Simulation summary

Calculations on orthorhombic WSnO4 (space group #52) (sheared by +1.2% between the [010] and [001] axes) with PBEsol yield a hole effective mass (harmonic mean over directions) of 1.395 m_e, an E(ε) − E(0) of 0.378 meV atom⁻¹ and a shearing stress of 0.728 GPa.
With r²SCAN+D3(BJ), we obtain for C14H14N4O6 (space group P-1) (at 3 GPa) (remark: without LO-TO splitting) a highest-frequency Γ mode without LO–TO splitting of 3448 cm⁻¹.
Calculations on trigonal NbSnPtS6 (space group #156) with r²SCAN+rVV10 yield a formation energy from the elements of -0.76 eV per atom.
With PET-OMat-S+D3(BJ) (machine-learned potential), we obtain for triclinic C10H12Br2CuN4O2 (space group #2) (at 4 gigapascals) (remark: without LO-TO splitting) a highest-frequency Γ mode without LO–TO splitting of 3175 cm⁻¹.
With PET-OMat-S (machine-learned potential), we obtain for trigonal WPt2SSe5 (space group #156) (remark: doubtful: it includes the strain energy of another functional's geometry) a formation energy from the elements of -0.30 eV per atom.
Calculations on PbSnTeSe (space group Pmm2) (-1.5% uniaxial strain along [100], other dimensions held) with PET-OMAD-S (machine-learned potential) yield an E(ε) − E(0) of 1.476 meV atom⁻¹ and a σ (uniaxial, tension positive) of -1.061 GPa.
Calculations on FePd2Au (space group P4/mmm) (spins up-up-down) with r2SCAN yield a net spin moment of 0.33 Bohr magnetons per atom.
Calculations on Hf3Zr2In3 (space group Immm) with r2SCAN yield a formation energy from the elements of -0.26 eV per atom.
Calculations on Hg4CdSe4Te (space group Imm2) with PET-OMat-S+D3(BJ) (machine-learned potential) (remark: without LO-TO splitting) yield a highest-frequency Γ mode without LO–TO splitting of 175 cm⁻¹.
Calculations on trigonal LaMnSbO6 (space group #149) (under biaxial strain of +2% in the (0001) plane, other dimensions fixed) with rVV10+U yield a maximum site-projected spin moment of 3.017 μB, an E(ε) − E(0) of 11.46 meV atom⁻¹ and a ⟨σ∥⟩ (tension positive) of 6.410 GPa.
Calculations on hexagonal LuHgPb (space group #194) with PBEsol yield a lowest optical phonon frequency at Γ (imaginary shown as negative) of -32.39 cm⁻¹.
Calculations on tetragonal AgCuZnGeTe4 (space group #82) with PBEsol yield a formation energy from the elements of -0.12 eV per atom.
With PBEsol+D3, we obtain for K2NiF4-type calcium orthogermanate (space group #139) (+1.5% isotropic strain within the (100) plane) a conduction-band effective mass of 0.40 m_e.
With r2SCAN, we obtain for orthorhombic Ta3B4 (space group #71) (-0.75% uniaxial strain parallel to [001]) a volume of 10.3 Å³/atom. Experimentally, unstrained Ta3B4 (Immm) has a volume of 10.30 Å³/atom (diffraction).
Calculations on tetragonal HfFePd6 (space group #123) (-2.4% isotropic strain within the (001) plane) with r²SCAN+rVV10 yield a volume of 14.6 Å³/atom.
Calculations on monoclinic MnCo2Pt5Ni2 (space group #10) with r2SCAN yield a DOS within ~0.2 eV of EF of 0.718 states/eV per atom, a spin polarisation near the Fermi level of -52.29 % and a maximum site-projected spin moment of 4.027 μB.